Calculated properties

r²SCAN+D3(BJ) run on ε-InSe (space group P-6m2, hexagonal), [0001] axis strained uniaxially by -3% finished: lowest optical phonon at the zone centre (negative if imaginary) = 22.89 cm⁻¹
DFT (PBEsol) run on CoB (space group Pnma, orthorhombic), (010) in-plane biaxial strain of -3% (remark: without LO-TO splitting) finished: top optical phonon = 718 cm-1
DFT (r2SCAN) run on BaS3 (space group Aea2, orthorhombic), [010] axis strained uniaxially by +2.4% finished: computed smallest direct gap = 1.405 eV; vs experiment: BaS3 (P-421m): optical gap = 2.6 eV (give or take 0.1, at room temperature, from a Tauc plot of transmittance, on a polycrystalline film)
r²SCAN+rVV10 run on SnO (space group Pmn2_1, orthorhombic), (001) in-plane biaxial strain of +1% finished: computed smallest direct gap = 2.466 eV; vs experiment: unstrained SnO (P4/nmm): smallest direct gap = 2.5 eV
PBEsol+U run on Sc3RhZn2 (space group P4/mmm) finished: computed band gap = 0.00 eV
WC run on Cd5SSe3Te (space group R3m, rhombohedral), 8 GPa finished: volume = 25.7 Å³/atom
hybrid DFT (HSE06) run on Pb2OSe (space group I-42d, tetragonal) finished: lowest optical phonon at the zone centre (negative if imaginary) = -148.8 cm⁻¹
DFT (r2SCAN) run on Rb2TeS2F4 (space group C2/m, monoclinic) finished: highest zone-centre vibration of the computed cell = 476.1 cm⁻¹
SevenNet-l3i5 (machine-learned potential) run on NbNi6Ge (space group P-6m2, hexagonal) finished: bulk modulus = 203 GPa
PBEsol+U+SOC run on CdBe3STe3 (space group R3m) (remark: without LO-TO splitting) finished: top optical phonon = 499 cm-1
DFT (LDA) run on ordered Sn0.5Si0.5O2 (space group Cmmm, orthorhombic), 5 GPa finished: computed band gap = 2.37 eV
HLE16 run on Mg2Hg2SeTe3 (space group P-4m2) finished: hole mass (harmonic mean over directions) = 0.408 m_e
r²SCAN+rVV10 run on Pt3InSb (space group P-6m2), on the lattice of Ni3InSb finished: density of states within about 0.2 eV of the Fermi level = 0.282 states/eV per atom
DFT (r2SCAN) run on Ba2Sc2O5 (space group P4/mmm, tetragonal), 6 GPa finished: volume = 15.0 Å³/atom
DFT (PBEsol) run on NbIrTiAl (space group F-43m) (remark: not the ground state) finished: lowest optical phonon at the zone centre (negative if imaginary) = 144.2 cm⁻¹
HSE06+BSE run on KGaO2 (space group I-42d, tetragonal) finished: binding energy of the lowest direct exciton = 0.547 eV, energy of the lowest bright exciton = 4.269 eV, refractive index at 589 nm with excitons = 1.851
PBEsol+D3(BJ) run on Si5C3 (space group Amm2, orthorhombic), 4 GPa finished: density of states within about 0.2 eV of the Fermi level = 0.283 states/eV per atom
MACE-MPA-0 (machine-learned potential) run on WPtCu (space group P4/nmm, tetragonal) finished: energy of formation = -0.16 eV/atom
PET-OMat-S (machine-learned potential) run on LiTaOsPb (space group F-43m, cubic) finished: shear modulus (Hill average) = 64.91 GPa, Young's modulus (Hill average) = 171.8 GPa, elastic constant C11 = 224.4 GPa, elastic constant C12 = 131.3 GPa, elastic constant C44 = 81.07 GPa, Poisson's ratio (Hill average) = 0.324
hybrid DFT (HSE06) run on ordered Hf0.5Ti0.5Nb4 (space group Cmmm, orthorhombic), +4.5% biaxial strain in (010), no Poisson relaxation finished: computed band gap = 0.00 eV
DFT (PBEsol) run on YZnCuSi2 (space group I-4m2, tetragonal) finished: density of states within about 0.2 eV of the Fermi level = 0.309 states/eV per atom, shear modulus (Hill average) = 54.07 GPa, Young's modulus (Hill average) = 139.9 GPa, elastic constant C11 = 190.5 GPa, elastic constant C12 = 51.98 GPa, elastic constant C13 = 86.92 GPa
DFT (PBEsol) run on LiGaF4 (space group Cmmm, orthorhombic) finished: volume = 10.6 Å³/atom
r²SCAN+SOC run on HfZrCSe (space group P6_3mc, hexagonal) finished: density of states within about 0.2 eV of the Fermi level = 0.182 states/eV per atom
BLYP run on TiAsH (space group F-43m) finished: volume = 16.6 Å³/atom
DFT (r2SCAN) run on Ba3SrMg2S6 (space group Cm, monoclinic) finished: hole mass (harmonic mean over directions) = 0.721 m_e
DFT (r2SCAN) run on MgCdGe2P3As (space group P1), +4.5% uniaxial strain along [010], other dimensions held (remark: doubtful) finished: mean electronic relative permittivity = 10.40, long-wavelength refractive index (mean over directions) = 3.225
DFT (r2SCAN) run on WTeO6 (space group R-3, rhombohedral) finished: volume = 12.2 Å³/atom
LDA+SOC run on TiPdS2 (space group P-6m2, hexagonal) finished: volume = 16.6 Å³/atom
hybrid DFT (HSE06) run on MgGe2Zn2O5 (space group R3m) finished: computed smallest direct gap = 1.572 eV, hole mass (harmonic mean over directions) = 0.811 m_e
DFT (r2SCAN) run on SnSiGe2 (space group Pmm2), at 4.5 GPa finished: longest distance from Si to its first shell of neighbours = 2.530 Å, change in volume = -5.693 %
PET-OMat-S (machine-learned potential) run on Ir2Cu2Ni (space group R-3m), on the lattice of Ir2Cu2Pd (remark: without LO-TO splitting) finished: top optical phonon = 223 cm-1
SCAN run on Nb2V3Fe (space group R-3m, rhombohedral), (0001) in-plane biaxial strain of -3% finished: computed band gap = 0.00 eV